{"compound": "A15 V3Au", "space_group": "Pm-3n", "system": "-1.2% biaxial strain in the (001) plane", "observed": "unstrained V3Au (Pm-3m): volume = 15.57 Å³/atom (diffraction)", "method": "MACE-MPA-0 (machine-learned potential)", "average volume per atom [A^3/atom]": 14.5}
{"compound": "NaMgSb", "space_group": "P4/nmm", "observed": "volume = 27.57 Å³/atom (diffraction)", "method": "LDA", "average volume per atom [A^3/atom]": 25.7}
{"compound": "Al4Sb3P", "space_group": "P-43m", "method": "GGA-PBEsol", "average volume per atom [A^3/atom]": 26.7}
{"compound": "Al2TaC3", "space_group": "P-3m1", "method": "BEEF-vdW", "average volume per atom [A^3/atom]": 10.4}
{"compound": "Y5Si2O12", "space_group": "#12", "method": "HSEsol", "average volume per atom [A^3/atom]": 11.8}
{"compound": "Ag2VPO6", "space_group": "C2/m", "system": "at 6 GPa", "observed": "Ag2VPO6 (C2/m) at ambient pressure: volume = 12.33 Å³/atom (diffraction)", "method": "MACE-MPA-0 (machine-learned potential)", "average volume per atom [A^3/atom]": 12.1}
{"compound": "4H-SnS2", "space_group": "#186", "system": "biaxial ε∥ = +1%, (0001) plane", "method": "rev-vdW-DF2", "average volume per atom [A^3/atom]": 23.3}
{"compound": "NaH", "space_group": "#194", "observed": "NaH (Fm-3m): volume = 14.53 Å³/atom (diffraction)", "method": "SevenNet-l3i5 (machine-learned potential)", "average volume per atom [A^3/atom]": 14.1}
{"compound": "B2 LuZn", "space_group": "Pm-3m", "observed": "volume = 21.27 Å³/atom (diffraction)", "method": "r²SCAN", "average volume per atom [A^3/atom]": 20.7}
{"compound": "HfTaNi4Si4", "space_group": "Cmmm", "method": "optPBE-vdW", "average volume per atom [A^3/atom]": 13.4}
{"compound": "Mg2ZnC3N6", "space_group": "C2/m", "system": "at 4 GPa", "method": "r²SCAN", "average volume per atom [A^3/atom]": 10.4}
{"compound": "Sc2Ag2S3Se", "space_group": "#5", "system": "biaxial ε∥ = +2%, (001) plane", "method": "GGA-PBEsol", "average volume per atom [A^3/atom]": 24.1}
{"compound": "BiRbSTe", "space_group": "#160", "method": "PET-OMAD-S (machine-learned potential)", "average volume per atom [A^3/atom]": 32.7}
{"compound": "Ga3Rh6ZrHf2", "space_group": "#71", "method": "r²SCAN", "average volume per atom [A^3/atom]": 15.4}
{"compound": "Sn3NiBa", "space_group": "#107", "method": "PET-OMAD-S (machine-learned potential)", "average volume per atom [A^3/atom]": 24.8}
{"compound": "BiIrZr", "space_group": "#216", "method": "GGA-PBEsol", "average volume per atom [A^3/atom]": 21.9}
{"compound": "PtGe", "space_group": "#198", "observed": "PtGe (Pnma): volume = 16.08 Å³/atom (diffraction)", "method": "r²SCAN+SOC", "average volume per atom [A^3/atom]": 16.4}
{"compound": "SnNi2MnSc2", "space_group": "#164", "method": "MACE-MPA-0 (machine-learned potential)", "average volume per atom [A^3/atom]": 16.3}
{"compound": "CdCaAsH", "space_group": "#186", "method": "HSE", "average volume per atom [A^3/atom]": 20.4}
{"compound": "TiWSi4", "space_group": "F222", "method": "PET-OMat-S (machine-learned potential)", "average volume per atom [A^3/atom]": 13.9}
{"compound": "AgNCO", "space_group": "#148", "system": "at a pressure of 4 GPa", "observed": "AgNCO (R-3) at ambient pressure: volume = 16.27 Å³/atom (diffraction)", "method": "PET-MAD-S 1.6 (machine-learned potential)", "average volume per atom [A^3/atom]": 14.8}
{"compound": "SnCd7", "space_group": "#225", "method": "GGA-PBEsol", "average volume per atom [A^3/atom]": 21.8}
{"compound": "TaLaBa2O6", "space_group": "#12", "system": "biaxial ε∥ = -3%, (001) plane", "method": "r²SCAN+D3(BJ)", "average volume per atom [A^3/atom]": 15.6}
{"compound": "ZrTiMnPd", "space_group": "P4mm", "method": "r²SCAN", "average volume per atom [A^3/atom]": 15.7}